Within DFT-PBEsol, rubidium scandium niobium oxide (RbScNb2O6) [I-42m, tetragonal] is found to have a volume of 12.2 Å^3/atom.
Within DFT-PBEsol, Ge2SeSn4Te5 [P3m1, trigonal] (+1.5% biaxial strain in the (0001) plane) is found to have a volume of 29.1 Å^3/atom.
Within DFT-PBE, S2Si [C2, monoclinic] is found to have an electron band mass of 0.60 mₑ.
Pb2NbSnO6 [Pmm2] was studied in DFT-PBEsol (remark: doubtful: it includes the strain energy of another functional's geometry), where its heat of formation equals -1.84 eV/atom.
Within DFT (r2SCAN), chromium rhodium oxide (Cr2Rh2O7) [Fd-3m, cubic] is found to have a magnetic moment of 0.36 μB/atom.
cobalt nickel silicide (Co3NiSi8) [I4/mmm, tetragonal] was studied in DFT-PBE (remark: doubtful), where its electronic DOS in a window of about ±0.4 eV centered on the Fermi energy equals 0.269 states/eV per atom.
rock-salt CNb (-1.6% biaxial strain in the (001) plane) was studied in DFT (LDA), where its electronic DOS in a window of about ±0.2 eV centered on the Fermi energy equals 0.346 states/eV per atom, its mean magnitude of the group velocity on the Fermi surface equals 8.395 10⁵ m/s, its E_strained − E_unstrained equals 15.36 meV/atom and its mean in-plane stress (negative in compression) equals -14.59 GPa.
As4Ga3In2P [R3m, rhombohedral] was studied in PBE+D3, where its compression modulus equals 60 GPa.
Hf2ZrTi3H6 [Pm] (+2.4% uniaxial strain along [001]) was studied in SCAN, where its electronic DOS in a window of about ±0.4 eV centered on the Fermi energy equals 0.524 states/eV per atom.
tin oxide (SnO2) [P6_222, hexagonal] was studied in DFT-PBE, where its volume equals 23.3 Å^3/atom. In experiments on SnO2 (P42/mnm), the volume is 11.92 Å³/atom (diffraction).
HfTi3Si2Ge2 [Pm] (-2.25% biaxial strain in the (001) plane) was studied in DFT (r2SCAN), where its volume equals 15.5 Å^3/atom.
super-Cmcm InSb (+1.6% uniaxial strain along [001]) was studied in DFT-PBEsol, where its a-axis length equals 6.018 Å, its cell length b equals 6.209 Å, its c-axis lattice parameter equals 17.55 Å, its mass density equals 7.188 g cm⁻³, its mean nearest-neighbour distance equals 2.988 Å and its min. Sb–1NN distance equals 2.940 Å. When unstrained InSb (cubic -43m, F-43m) is measured, the density is 5770 kg/m³.
Within PET-MAD-S 1.6 (machine-learned potential), Au4N3Cl3 [C2] (remark: without LO-TO splitting) is found to have a highest-frequency Γ mode without LO–TO splitting of 646 cm-1.
Within DFT (r2SCAN), intermetallic PdRh3 [Pm-3m, cubic] is found to have an electronic DOS in a window of about ±0.2 eV centered on the Fermi energy of 1.772 states/eV per atom.
Within PET-OMat-S (machine-learned potential), AsBaMnP [I4/mmm, tetragonal] (-1.6% biaxial strain in the (110) plane) is found to have an E_strained − E_unstrained of 4.823 meV/atom and a mean in-plane stress (negative in compression) of -2.274 GPa.
CaAgP [P-62m] (+1% uniaxial strain along [0001]) was studied in DFT-PBE, where its mean transverse normal strain equals -0.262 %.